| Compound | Space group | System | Method | Remark | Result | experimental value |
|---|---|---|---|---|---|---|
| tetragonal Ta3V3N4 | #99 | - | PET-OMat-S (machine-learned potential) | - | E_form -0.94 eV/atom | - |
| orthorhombic HgZn2SeTe2 | #44 | - | PET-OMAD-S+D3(BJ) (machine-learned potential) | - | G_H 19.43 GPa; Hill-averaged Young's modulus 52.09 GPa; ν_VRH 0.341; polycrystalline P-wave velocity 3.437 km s⁻¹; isotropic aggregate V_S 1.689 km s⁻¹; Debye temperature Θ_D from the average sound velocity 188.1 K | - |
| monoclinic NiPtAg2O4 | #10 | -3% [010] uniaxial strain | HSE06 | - | first-shell Ni bond distance (max.) 1.870 Å; average Poisson strain 0.682 % | - |
| La2RuPtSi6 | Amm2 | - | PBEsol | - | average distance from Ru to its 5 nearest neighbors 2.347 Å | - |
| monoclinic InMoO4F | #12 | under 3 GPa | HSE06 | - | calculated E_g (direct) 5.419 eV | - |
| orthorhombic Mg2PN3 | #36 | +0.5% [001] uniaxial strain | HSE06+BSE | - | E_B of the lowest-lying direct exciton 0.563 eV; RI at 589 nm (incl. excitons) 2.092 | - |
| Sn3Pb5 | P-43m | - | SCAN | - | density of electronic states g(E) within roughly 0.2 eV on either side of the Fermi level 0.165 states/eV per atom | - |
| rhombohedral CsErS2 | #166 | (0001) biaxial strain, ε = -1.2% | r2SCAN0 | - | magnetization M 0.75 μB/atom | - |
| tetragonal BeOsPb | #107 | - | PBEsol | - | B_0 134 GPa | - |
| hexagonal strontium sulphide | #194 | - | r²SCAN | - | ρ 3.556 g cm⁻³; average nearest-neighbor distance ⟨d_NN⟩ 3.038 Å; cell length a 4.191 Å; lattice parameter c 7.348 Å; S-site bond length averaged over the 6 nearest neighbours 3.038 Å | SrS (cubic, Fm-3m): density = 3.7 g/cm³ (288 K) |
| FeCo4 | R-3m | - | PET-OMat-S (machine-learned potential) | - | V/N 11.0 Å³/atom | - |
| Ti3Ga2 | R-3m | - | PBEsol+SOC | - | magnetization M 0.21 μB/atom | - |
| K2InTlI6 | R3 | - | r²SCAN | - | V/N 45.7 Å³/atom | - |
| tetragonal RhPd3 | #139 | at the lattice parameters of RhCu3 | r²SCAN | - | calculated bandgap 0.00 eV | - |
| tetragonal Pt8B3C | #123 | - | PBEsol | - | lowest optical phonon frequency at Γ (imaginary shown as negative) -174.2 cm-1 | - |
| rhombohedral Ra2AsI | #166 | uniaxially strained by -3% along [11-20], zero transverse strain | PBEsol | doubtful | static dielectric constant ε_0 13.4 | - |
| K2PbF2Cl2 | I4/mmm | - | HSE06 | - | calculated E_g (direct) 4.503 eV | - |
| tetragonal Ta3RhPt2 | #123 | - | HSE06 | - | density of electronic states g(E) within roughly 0.2 eV on either side of the Fermi level 0.493 states/eV per atom | - |
| cubic Ra2ZnSeO6 | #225 | - | PET-MAD-S 1.6 (machine-learned potential) | without LO-TO splitting | highest-frequency Γ mode without LO–TO splitting 573 cm-1 | - |
| monoclinic Cu2CdSnSeSTe2 | #8 | - | rSCAN | - | density of electronic states g(E) within roughly 0.4 eV on either side of the Fermi level 0.107 states/eV per atom | - |
| triclinic CaPtSe6 | #2 | - | TASK | - | effective mass of electrons 0.22 mₑ | - |
| tetragonal MgHg3Se4 | #121 | - | r²SCAN | without LO-TO splitting | highest-frequency Γ mode without LO–TO splitting 275 cm-1 | - |
| tetragonal Sc2RuPt | #123 | (100) biaxial strain, ε = +2% | r²SCAN | - | strain-induced change in total energy 12.30 meV atom⁻¹; half-trace of the in-plane stress tensor (compression negative) 5.865 GPa | - |
| monoclinic dicalcium pyrophosphate | #12 | - | r2SCAN+D3(BJ) | - | E_form -3.02 eV/atom | Ca2P2O7 (β, P41): formation enthalpy = -798 kcal/mol (298 K) |
| rhombohedral lead(II) selenide | #166 | - | BEEF-vdW | doubtful: it relaxed to a cell whose proportions differ from the given one's by over 8% | V/N 36.7 Å³/atom | PbSe (Fm-3m): volume = 28.67 Å³/atom (298 K, diffraction) |
| rhombohedral PbAl4Sb4S | #160 | - | PBEsol | - | E_form -0.15 eV/atom | - |
| cubic Ti7Ir | #200 | - | HSE06 | - | density of electronic states g(E) within roughly 0.2 eV on either side of the Fermi level 1.395 states/eV per atom | - |
| tetragonal FeCoNi2 | #123 | (001) biaxial strain, ε = +1% | LDA | - | V/N 10.3 Å³/atom | - |
| NiSi2P3 | Imm2 | +2% uniaxial strain along [100] | r²SCAN | without LO-TO splitting | highest-frequency Γ mode without LO–TO splitting 512 cm-1 | - |
| cubic TiRuAl2 | #225 | - | PET-OMat-S (machine-learned potential) | - | V/N 14.7 Å³/atom | - |
| WV3N4 | Pmm2 | on the lattice of WMo3N4 | r²SCAN | - | ρ(300 K) 25.6 micro-ohm cm | - |
| monoclinic SiGe5N8 | #9 | - | r²SCAN | doubtful | E_form -0.35 eV/atom | - |